Q: What does DFT (r2SCAN) give for the (100) surface of ThCr2Si2-type RbCo2Se2 (I4/mmm) (7.6 Å film)?
A: The DOS within ~0.2 eV of EF is 0.320 states/eV per atom, the spin polarization near the Fermi level is -44.24 % and the maximum spin magnetic moment on a single atom is 2.164 Bohr magnetons.

Task: estimate the MS-B86bl result for Au3SnBi3 (R-3).
Answer: DOS within ~0.4 eV of EF 0.456 states/eV per atom

Task: estimate the PET-OMAD-S (machine-learned potential) result for TiMoAlC (11-20) (P63mc) (7.5 Å thick layer).
Answer: surface formation energy 2.77 J/m²

Task: estimate the HSE12 result for InGaN2 (1 0 0) (Pmc21) (8.3 Å thick layer).
Answer: theoretical Eg 2.05 eV
Experiment gives In0.5Ga0.5N (alloy, wurtzite, P63mc) a band gap of 1.75 eV (film, 295 K, optical absorption).

Task: estimate the DFT (PBEsol) result for the point defect Y_Sr in Sr2ScBiO6 (P21/c) (substituted fraction x = 1/8).
Answer: energy of substitution -1.34 eV

Q: What does hybrid DFT (HSE06) give for the point defect P_N in ZnGaNO (Pca21) (substituted fraction x = 1/8)?
A: The theoretical largest spacing between adjacent energy levels near the Fermi level is 2.338 eV and the theoretical occupied-unoccupied gap is 2.338 eV.

Q: What does DFT (r2SCAN) give for WAg (0 1 0) (Cmme) (8.9 Å thick layer)?
A: The DOS within ~0.2 eV of EF is 0.469 states/eV per atom.

Q: What does DFT (PBEsol) give for the point defect Ge_In (next to 4 Sb) in InAlPSb (R3m) (substituted fraction x = 1/8)?
A: The energy of substitution is 0.23 eV.

Task: estimate the DFT (PBEsol) result for the point defect Zn_Cu in V2PdCu (P4/mmm) (substituted fraction x = 1/8).
Answer: energy of substitution -0.21 eV

Task: estimate the HSE12s result for Ce2Cu2In (P4/mbm) (remark: doubtful: the average over energy may be far from the value at the Fermi level itself, and can even change the other way).
Answer: DOS within ~0.4 eV of EF 1.419 states/eV per atom

Task: estimate the hybrid DFT (HSE06) result for a thin film exposing the (001) face of AuAg4 (film thickness ~10 Å, {100}-oriented with respect to the parent cubic axes).
Answer: theoretical Eg 0.00 eV

Q: What does PET-OMat-S (machine-learned potential) give for the point defect In_Fe in L21 FeCo2Ge (substituted fraction x = 1/8)?
A: The energy of substitution is 1.30 eV.